Simulation summary

[DFT-PBEsol] orthorhombic AgPt5 (Cmmm, No. 65): volume = 15.2 Å³ per atom
[PBEsol+SOC] CrIr3 (R-3m): computed band gap = 0.00 eV
[DFT-HSE06] NiPdIn4 (P4/mmm): volume = 20.7 Å³ per atom
[DFT-PBEsol] trigonal RuTa2 (P-3m1, No. 164): formation energy = -0.28 eV per atom
[MACE-MPA-0 (machine-learned potential)] GeO2 (Pa-3): volume = 9.0 Å³ per atom; vs observed: GeO2 (P42/mnm): volume 9.21 Å³/atom (diffraction)
[DFT-r2SCAN] rhombohedral AlAgF6 (R-3, No. 148): formation energy = -2.37 eV per atom
[PET-OMat-S (machine-learned potential)] trigonal Ni2PdPtSi2 (P3m1, No. 156): bulk modulus = 140 GPa
[DFT-PBEsol] orthorhombic Sc2RbCl7 (Cmmm, No. 65), biaxial ε_∥ = -3%, (001) plane (remark: without LO-TO splitting): highest zone-center phonon = 341 cm⁻¹
[optB88-vdW] tetragonal Sn2V5Zr (P-4m2, No. 115): density of states within about 0.2 eV of the Fermi level = 1.170 states/eV per atom
[DFT-PBEsol] orthorhombic Hg2MgSSe2 (Cmc2_1, No. 36): transverse speed of sound in a polycrystal = 1.509 km/s, elastic Debye temperature = 169.7 K
[DFT (LDA)] monoclinic SnCa2GeS4 (P2/m, No. 10), fixed Ca2SnGeSe4 cell: lowest optical phonon at the zone centre (negative if imaginary) = -84.26 cm⁻¹
[WC] trigonal Zn2HgCd3Te6 (P3m1, No. 156): formation energy = -0.33 eV per atom